We ran OFR2 on MgPt2In (P4/mmm) and found that its near-Fermi-level density of states (DOS, window half-width ≈ 0.2 eV) is 0.260 states/eV per atom.

We ran HSE06 on CdCuAg4 (C2/m) and found that its atomic volume is 17.3 Å3/atom.

When scandium orthoarsenate (ScAsO$_4$) (#60) is calculated with r2SCAN, the ρ$_{calc}$ is 4.750 g/cc, the avg. NN distance r$_{NN}$ is 1.778 angstrom, the lattice parameter a is 4.710 angstrom, the lattice parameter b is 11.08 angstrom, the c-axis length is 4.928 angstrom and the mean interatomic distance between scandium and its 8 nearest neighbouring atoms is 2.266 angstrom.

We ran HSEsol on Ge$_3$Sn$_6$C (#160) and found that its computed bandgap is 0.00 eV.

When TlHBr (#71) is calculated with PBEsol (remark: doubtful), the atomic volume is 29.4 Å3/atom.

When NbTi$_3$C$_2$N$_2$ (#25) is calculated with PET-OMat-S (machine-learned potential), the formation energy per atom is -0.77 eV atom⁻¹.

We ran r2SCAN on Cd2GeSiAs4 (I-4) and found that its formation energy per atom is -0.18 eV atom⁻¹.

When KAg2AlF6 (Fm-3m) is calculated with PBEsol (remark: doubtful), the directional harmonic mean hole mass ⟨1/m$_h$*⟩⁻¹ is 5.082 m_e.

When SrAg2Sn3 (P6/mmm) is calculated with BLYP (remark: without LO-TO splitting), the highest Γ-point phonon frequency is 137 1/cm.

We ran LDA on Sc2YAl2N5 (R3m) (-1.5% biaxial strain in the (0001) plane) and found that its atomic volume is 10.2 Å3/atom.

When L12 Cu$_3$Pd (#221) is calculated with BEEF-vdW, the computed bandgap is 0.00 eV. As measured, Cu3Pd (Fm-3m) has a band gap of 0 eV (a metal, no gap).

When AlGa$_2$N$_2$As (#156) is calculated with PET-MAD-S 1.6 (machine-learned potential) (remark: without LO-TO splitting), the highest Γ-point phonon frequency is 724 1/cm.

When GaInAlBAs$_4$ (#6) is calculated with vdW-DF2, the atomic volume is 24.1 Å3/atom.

We ran SevenNet-l3i5 (machine-learned potential) on WV2 (Fd-3m) and found that its VRH shear modulus G is 27.85 GPa, its Young's modulus (Voigt–Reuss–Hill average) is 80.11 GPa, its C$_{11}$ is 275.5 GPa, its C$_{12}$ is 185.2 GPa, its C$_{44}$ is 19.94 GPa and its Poisson's ratio (Voigt–Reuss–Hill average) is 0.438.

When InSc$_2$N$_3$ (#71) (at 10 GPa) is calculated with r2SCAN (remark: without LO-TO splitting), the highest Γ-point phonon frequency is 593 1/cm.

When magnesium monoxide (MgO) (+1% uniaxial strain along [111]) is calculated with r2SCAN (remark: without LO-TO splitting), the highest Γ-point phonon frequency is 400 1/cm. In the lab, unstrained MgO (rocksalt, Fm-3m) shows a highest zone-centre phonon of 396.5 cm⁻¹ (single crystal, 295 K, infrared reflectance).